Zn2InSbO6 (C2/c)
functional: r2SCAN
volume: 13.4 Å³ per atom

Rb2Mn2US6 (C2/m)
functional: r2SCAN+rVV10
volume: 25.6 Å³ per atom

AgCuF5 (C2/m)
functional: r2SCAN+U+rVV10
volume: 14.2 Å³ per atom

Sc6Sb2AsSe3 (C2/m)
functional: r2SCAN
volume: 22.1 Å³ per atom

TiNbAl2 (P4/mmm)
functional: r2SCAN
volume: 16.3 Å³ per atom

NiGaTeO6 (P-31c)
functional: r2SCAN+U
volume: 10.7 Å³ per atom

TiCuSiAs (P4/nmm)
functional: r2SCAN
volume: 14.6 Å³ per atom

Mn(BH4)2 (I4_1/acd)
functional: r2SCAN
volume: 8.0 Å³ per atom
experiment: volume 8.51 Å³/atom (295 K, diffraction)

Sr2Ga3Al4Sn (P-4m2)
functional: r2SCAN
volume: 22.5 Å³ per atom

Sc2Cu4ZnGa3 (P-4m2)
functional: r2SCAN
volume: 15.6 Å³ per atom

Rb2CaCrCl6 (I4/mmm)
functional: r2SCAN+U+rVV10
volume: 27.5 Å³ per atom

Sc12MgCo5 (Immm)
functional: r2SCAN
volume: 19.8 Å³ per atom

Pr2Ni5B4 (C2/m)
functional: r2SCAN
volume: 12.5 Å³ per atom

MgGa2TeS6 (C2/c)
functional: r2SCAN
volume: 21.8 Å³ per atom

Ca3Ga2Si2 (Immm)
functional: r2SCAN
volume: 23.5 Å³ per atom

BaMg6Sn4 (P-6m2)
functional: r2SCAN
volume: 26.3 Å³ per atom

Y2Zn5Al (Cmcm)
functional: r2SCAN
volume: 18.8 Å³ per atom

Cr5Te4Se4 (C2/m)
functional: r2SCAN
volume: 23.4 Å³ per atom

Rb6I3BrCl2 (C2/m)
functional: r2SCAN+rVV10
volume: 42.3 Å³ per atom

Nb6FePt (Pm-3)
functional: r2SCAN
volume: 17.0 Å³ per atom

Cu2ZnTeO6 (C2/c)
functional: r2SCAN+U
volume: 12.6 Å³ per atom

HoCu4In (F-43m)
functional: r2SCAN
volume: 15.2 Å³ per atom

CaZn(SO4)2 (P-3)
functional: r2SCAN
volume: 12.1 Å³ per atom

La5Rh3Al2 (I213)
functional: r2SCAN
volume: 25.2 Å³ per atom

LiNbI6 (C2/m)
functional: r2SCAN+rVV10
volume: 35.8 Å³ per atom

Ta3Nb3Pt2 (R32)
functional: r2SCAN
volume: 17.2 Å³ per atom

Ag6NiBr12 (R-3)
functional: r2SCAN+U+rVV10
volume: 26.1 Å³ per atom

LiPuBr5 (C2/c)
functional: r2SCAN+rVV10
volume: 33.3 Å³ per atom

Sr2Au6GaSi (R-3m)
functional: r2SCAN
volume: 22.8 Å³ per atom

Rb3CdCr2Cl9 (P-3m1)
functional: r2SCAN+U+rVV10
volume: 25.4 Å³ per atom

PrGa2 (P6/mmm)
functional: r2SCAN
volume: 22.9 Å³ per atom
experiment: volume 22.83 Å³/atom (diffraction)

Fr2AmCl6 (I4/mmm)
functional: r2SCAN+rVV10
volume: 32.9 Å³ per atom